DFT results

HISS gives In3Ga4As7 (R3m) a theoretical direct gap E_g,dir of 0.844 eV. LDA+SOC predicts that sodium thioantimonate (Na₃SbS₄) (P4̄3m) has an average electron effective mass of 0.37 m_e. r²SCAN+D3(BJ) gives Mg2AuGaSe4 (I-42m) an orientationally averaged electronic relative permittivity ε_r,∞ of 6.483 and a static refractive index n(0) averaged over directions of 2.546. SOGGA11 gives In₃As₂ (P3̄m1) a density of states within about 0.2 eV of the Fermi energy of 0.328 states/eV per atom. r²SCAN predicts that ordered GeS₀.₅Te₁.₅ (Cm) has a theoretical direct gap E_g,dir of 0.318 eV. PBEsol gives MgHg₂ZnS₄ (R3m) (remark: without LO-TO splitting) a highest Γ-point phonon frequency of 363 cm^-1. SG4 gives ordered Sn₀.₅Ge₀.₄Si₀.₁ (Imm2) (at a pressure of 6 GPa) a V/N of 26 Å^3/atom. r²SCAN predicts that KNa2BN2 (I4/mmm) has a unit-cell edge length a of 4.202 Å, a lattice parameter c of 10.26 Å, a ρ of 2.271 g/cc and an avg. NN distance r_NN of 1.978 Å. In the lab, KNa2BN2 (I4/mmm) shows a = 4.236, c = 10.301 Å (X-ray powder diffraction). r²SCAN predicts that corundum-type iridium(III) oxide has a ρ of 13.06 g/cc, an avg. NN distance r_NN of 2.061 Å, a unit-cell edge length a of 5.233 Å, a lattice parameter c of 13.91 Å and a mean bond length between the Ir site and its 6 nearest neighbours of 2.077 Å. HSE12s gives Ti2Nb2SeS (Imma) (+3.38% shear strain between [010] and [001]) a density of states within about 0.4 eV of the Fermi energy of 0.465 states/eV per atom. PBEsol gives Cs2KMoBr4F2 (I4/mmm) a V/N of 30 Å^3/atom. HSE12s predicts that L12 PtPd₃ has a theoretical E_gap of 0.0 eV. r²SCAN predicts that KNaZn₂P₂ (P4mm) has a theoretical E_gap of 1.0 eV. EAM (force field) predicts that NiPtAl₂ (Fm3̄m) has a lowest ω_opt(Γ) (< 0 if imaginary) of 128.0 cm^-1. r²SCAN predicts that 9R perovskite barium metasilicate (-3% [11̄00] uniaxial strain) has a unit-cell edge length a of 5.444 Å, a lattice parameter c of 20.01 Å, a ρ of 6.085 g/cc, an avg. NN distance r_NN of 1.990 Å, a minimum first-shell distance around Si of 1.787 Å and a largest Si–ligand distance in the first coordination shell of 1.870 Å. Measurements on unstrained BaSiO3 (monoclinic) find a density of 4.4 g/cm³. PBEsol gives Fr₂Ga₂As₂O (C2/m) a hole effective mass (harmonic mean over directions) of 1.619 m_e, a G_VRH of 19.71 GPa, a Young's modulus E in the Hill approximation of 48.38 GPa, a VRH Poisson's ratio of 0.227 and a longitudinal sound speed in the polycrystalline material of 2.894 km s⁻¹.